How well do first-principles methods describe C6H12N2O2S (P-1)?

Volume: measured: 8.89 Å³/atom (296 K, diffraction) | calculated: r2SCAN+rVV10 8.28 Å³/atom